Simulation summary

[HSE] Nb₂CSi (P6₃/mmc, No. 194), (112̄0)-oriented surface, 4.8 Å film (remark: doubtful: it includes the strain energy of another functional's geometry): surface formation energy = 2.54 J m⁻²
[r²SCAN+D3(BJ)] In₂SeS (P3m1, No. 156), Br_Se center (site 2 of 3), 1 in 9: a-axis length = 3.952 angstrom, length of lattice vector c = 24.94 angstrom, average bond length at the dopant site (3 nearest neighbors) = 2.822 angstrom, relative change in volume per atom = 0.624 %
[GGA-PBEsol] intermetallic La₂ScAg (P4mm, No. 99), (110)-oriented surface, 15.1 Å film: calculated band gap = 0.00 eV
[GGA-PBEsol] FeZn2Ga6 (P-62m): volume = 15.3 Å^3/atom
[r²SCAN] Sc2CuSe4 (I41/amd): electronic DOS in a window of about ±0.4 eV centered on the Fermi energy = 0.497 states/eV per atom
[GGA-PBEsol] intermetallic TaFe₄In (F4̄3m, No. 216), neutral In_Fe center, 24-atom cell, from the pure elements: defect formation enthalpy ΔH_f = 1.98 eV
[DFT-LDA] beta′-Mg₉Si₅, Ni_Si center (site 2 of 3), 1 in 10: electronic DOS in a window of about ±0.4 eV centered on the Fermi energy = 0.252 states/eV per atom
[r²SCAN] intermetallic MgAu₆Ag (P6̄m2, No. 187), Li_Au center (site 2 of 2), 1 in 18: substitution energy E_sub = -0.94 eV
[GGA-PBEsol] RbInPo (Cmcm, No. 63), (001)-oriented surface, 11.0 Å film: EA = 2.90 eV
[GGA-PBEsol] ThTlTe₂Br (P2₁/m, No. 11): bulk modulus = 21 GPa
[HISS] ThZrTiO6 (Cm), (010) surface, 7.8 Å film (remark: doubtful: it includes the strain energy of another functional's geometry): surface formation energy = 1.06 J m⁻²
[r²SCAN] V3Zn3Al (P63/m), (0001) surface, 10.9 Å film: electronic DOS in a window of about ±0.2 eV centered on the Fermi energy = 0.696 states/eV per atom
[GLLB-SC] lithium zinc chloride (LiZnCl₃) (Cmc2₁, No. 36), 2D sheet, 1 layer: electron band mass = 0.59 m_0
[BEEF-vdW] indium gallium nitride (InGaN₂) (Pmc2₁, No. 26), (010)-oriented surface, 11.6 Å film: EA = 4.54 eV
[r²SCAN] scandium palladium phosphide (ScPd₇P₂) (I4/mmm, No. 139), neutral P_Pd center (11-fold site), 30-atom cell: electronic DOS in a window of about ±0.4 eV centered on the Fermi energy = 0.406 states/eV per atom
[mBEEF] zirconium tin oxide (ZrSn₃O₈) (I4̄2m, No. 121): formation energy from the elements = -2.19 eV atom⁻¹
[HSE] cadmium mercury zinc sulfide (CdHg₂Zn₅S₈) (P3m1, No. 156), Sb_S center (site 5 of 8), 1 in 24 (remark: doubtful: it includes the strain energy of another functional's geometry): substitution energy E_sub = 3.32 eV
[HSE] lanthanum yttrium zirconium oxide (La₂Y₂Zr₃O₁₂) (R3̄, No. 148), Sc_La center, 1 in 4: a-axis length = 5.666 angstrom, length of lattice vector c = 26.92 angstrom, average bond length at the dopant site (6 nearest neighbors) = 2.167 angstrom, relative change in volume per atom = -2.449 %
[GGA-PBEsol] intermetallic Y₃IrAu₂In₃ (P6̄2m, No. 189), (101̄0)-oriented surface, 6.6 Å film: electronic DOS in a window of about ±0.2 eV centered on the Fermi energy = 0.968 states/eV per atom
[HSE12s] PdNiGe (P-62m), (10-10) surface, 5.4 Å film: work function Φ = 4.56 eV
[r²SCAN] HZn2BO4 (P21), Fe substituting for Zn (site 2 of 2), 1 in 8 (remark: doubtful): calculated largest energy gap near the Fermi level = 2.028 eV [experimental value: undoped HZn2BO4 (P21): band gap 5.33 eV (powder, 295 K, diffuse reflectance)]
[HSE] intermetallic ScHfPd₆ (P6₃/mmc, No. 194), La_Sc center, 1 in 4 (remark: doubtful: it includes the strain energy of another functional's geometry): substitution energy E_sub = 0.59 eV
[r²SCAN] titanium niobium molybdenum nitride (Ti₂NbMo₃N₆) (R3, No. 146), B_N center (site 1 of 2), 1 in 24: substitution energy E_sub = 2.13 eV
[r²SCAN] KAuSe2 (P4/mbm): volume = 27.9 Å^3/atom [experimental value: volume 27.16 Å³/atom (diffraction)]